| Formula | Space group | Case | Theory | Result | experiment |
|---|---|---|---|---|---|
| AgSeO3 | P-1, No. 2 | nanosheet, number of layers: 1 | rev-vdW-DF2 | IP 6.79 eV | - |
| MgV2O4 | I41/amd | - | LDA | density of states within about 0.4 eV of the Fermi energy 0.697 states/eV per atom; max. atomic spin moment ms 1.453 Bohr magnetons | ordered moment = 0.7 μB (for V, neutron diffraction) |
| Ba2YB2O6Cl | P21/m | - | HSEsol | calculated largest Eg near the Fermi energy 5.678 eV; calculated HOMO-LUMO gap 5.678 eV | - |
| Cs2NiCl5 | I4mm, No. 107 | - | LDA | hole effective mass mh* harmonically averaged over directions 2.134 m_e; max. atomic spin moment ms 0.653 Bohr magnetons | - |
| ThSb | Pm-3m | (110) surface, 10.8 Å film | r²SCAN+SOC | electron work function 3.53 eV | - |
| Cs2PbF6 | P-3m1, No. 164 | neutral Cs vacancy, 27-atom supercell, referenced to the pure elements | r²SCAN+rVV10 | ΔEf 8.35 eV | - |
| Ti2NbGe2 | P4/mbm, No. 127 | (100) facet, film thickness 10.2 Å | r2SCAN | density of states within about 0.2 eV of the Fermi energy 0.769 states/eV per atom | - |
| Mg2AgAlSe4 | I-42m, No. 121 | (100) facet, film thickness 11.9 Å | HSEsol | EA 4.57 eV | - |